First-principles data

[MACE-MPA-0+D3(BJ) (machine-learned potential)] S4SnTi in P3m1, trigonal: atomic volume = 21 Å³ per atom
[DFT (r2SCAN)] N3Sc2Y in Immm, orthorhombic (remark: doubtful: it includes the strain energy of another functional's geometry): heat of formation = -2.1 eV atom⁻¹
[DFT (PBEsol)] Ga5N6Sc in R3, rhombohedral: heat of formation = -0.7 eV atom⁻¹
[DFT (PBEsol)] Co3Ni3PtW in P-4m2, tetragonal, under uniaxial strain of -1% in the [110] direction: near-Fermi-level density of states (DOS, window half-width ≈ 0.2 eV) = 1.074 states/eV per atom, DOS spin polarization near E_F = -42.80 %, largest atomic spin magnetic moment = 0.905 μ_B, strain energy E_s = 1.466 meV atom⁻¹, σ (uniaxial, tension positive) = -3.873 GPa
[PET-OMat-S (machine-learned potential)] MnSeTeZn in R-3m, rhombohedral: elastic stiffness constant C44 = 24.17 GPa
[WC] AlMg in R-3m, rhombohedral: near-Fermi-level density of states (DOS, window half-width ≈ 0.2 eV) = 0.397 states/eV per atom, Fermi velocity averaged over the Fermi surface = 11.99 10⁵ m/s
[EAM (force field)] ordered W0.4Mo0.6 in C2/m, monoclinic, uniaxial ε_[001] = +2%, ε_⊥ = 0: strain energy E_s = 8.738 meV atom⁻¹, σ (uniaxial, tension positive) = 8.656 GPa
[DFT (PBE)] AlNaTe2 in I4/mcm, tetragonal, under uniaxial strain of +3% in the [100] direction: calculated energy gap = 1.3 eV
[DFT (r2SCAN)] AsCrP in C2/m, monoclinic, +4.5% shear, axes [010] and [001]: near-Fermi-level density of states (DOS, window half-width ≈ 0.2 eV) = 0.191 states/eV per atom
[DFT (PBE)] ordered EuSe0.5Te0.5 in R-3m, rhombohedral: atomic volume = 31 Å³ per atom
[DFT (r2SCAN)] MnNb2Si6 in C222, orthorhombic: net magnetization = 0.1 μB/atom
[r²SCAN+rVV10] CdWMoO6, sheet: near-Fermi-level density of states (DOS, window half-width ≈ 0.2 eV) = 0.334 states/eV per atom
[PET-MAD-S 1.6 (machine-learned potential)] ordered Zr0.75Hf0.25O2 in Pmm2, orthorhombic, under uniaxial strain of +2% in the [001] direction: atomic volume = 11 Å³ per atom
[DFT-LDA] Ge2SeTe in P4/mmm, at 1.5 GPa: K_0 = 68 GPa [experimental value: Ge2SeTe (alloy, R3m) at ambient pressure: bulk modulus = 43 GPa (synchrotron powder XRD in a diamond anvil cell)]
[PW91] HfTi3O8 in Pmmm: m_h* (harmonic average over directions) = 2.393 mₑ
[MACE-MPA-0 (machine-learned potential)] CdAlS2Cl in P2/m: lowest optical phonon frequency at Γ (imaginary shown as negative) = 18.95 1/cm
[DFT (PBE)] ordered Ta0.125Nb0.875P in P2/m, monoclinic: near-Fermi-level density of states (DOS, window half-width ≈ 0.4 eV) = 0.708 states/eV per atom
[DFT (PBE)] Br2ClTl3 in P-6m2, hexagonal: lowest optical phonon frequency at Γ (imaginary shown as negative) = 16.69 1/cm, ⟨ε_∞⟩ = 4.407, directionally averaged long-wavelength refractive index = 2.099
[PET-MAD-S 1.6 (machine-learned potential)] S5Se2TeZr4 in Cm, monoclinic: heat of formation = -1.7 eV atom⁻¹
[MS2] In2Ga2P3Sb in Pm, on the lattice of In2Ga2As3Sb: calculated energy gap = 0.0 eV
[DFT (PBEsol)] CsAsF6 (caesium hexafluoroarsenate) in R-3, rhombohedral: atomic volume = 17 Å³ per atom
[hybrid DFT (HSE06)] GaNaTe2 in I4/mcm, tetragonal, same cell size and shape as NaInTe2: calculated minimum direct band gap = 1.082 eV
[DFT (PBEsol)] ordered Sc0.8Al0.2N in R-3m, rhombohedral: atomic volume = 11 Å³ per atom
[DFT (PBE)] CuPt-ordered In0.5Ga0.5As: atomic volume = 27 Å³ per atom